Simulation summary

We ran PBEsol on WMo (Cmmm, No. 65) and found that its average volume per atom is 15.5 Å^3/atom.
As measured, Ag (P63/mmc) has a volume of 18.04 Å³/atom (diffraction). When 4H-Ag (P6_3/mmc, No. 194) is calculated with SCC-DFTB (tight binding), the average volume per atom is 19.3 Å^3/atom.
We ran PBEsol on Y2ScGaN4 (Cm) and found that its average volume per atom is 12.6 Å^3/atom.
We ran PET-OMAD-S (machine-learned potential) on TaWMo (Fmm2, No. 42) and found that its average volume per atom is 16.1 Å^3/atom.
We ran MACE-MPA-0 (machine-learned potential) on Ge3Sn2SiN8 (Pm, No. 6) and found that its average volume per atom is 13.7 Å^3/atom.
We ran rigid-ion Morse (force field) on MgZn3O4 (Amm2, No. 38) and found that its average volume per atom is 12.3 Å^3/atom.
We ran r2SCAN on In3Al2AsSb4 (Imm2, No. 44) and found that its average volume per atom is 31.3 Å^3/atom.
We ran LDA on H2Zn4AsPO10 (P1, No. 1) and found that its average volume per atom is 10.7 Å^3/atom.
When Mg2GeSiO6 (Cc) is calculated with SevenNet-l3i5 (machine-learned potential), the average volume per atom is 11.7 Å^3/atom.
When ScInAlN3 (P3m1) is calculated with PET-MAD-S 1.6 (machine-learned potential), the average volume per atom is 10.7 Å^3/atom.
When RhAg3 (Cmmm, No. 65) is calculated with PBEsol, the average volume per atom is 15.7 Å^3/atom.
When MoSeTe (P6_3mc, No. 186) is calculated with rev-vdW-DF2, the average volume per atom is 22.8 Å^3/atom.
When Pd (Fm-3m) is measured, the volume is 14.71 Å³/atom (diffraction). When Pd (Fm-3m, No. 225) is calculated with PBEsol, the average volume per atom is 14.6 Å^3/atom.
When Sn3CGe2 (P3m1, No. 156) is calculated with PET-MAD-S 1.6 (machine-learned potential), the average volume per atom is 24.3 Å^3/atom.
We ran rVV10 on Ge4SOSeTe (Pm, No. 6) and found that its average volume per atom is 24.0 Å^3/atom.
When LuAlO3 (R-3c, No. 167) is calculated with PBE, the average volume per atom is 10.2 Å^3/atom.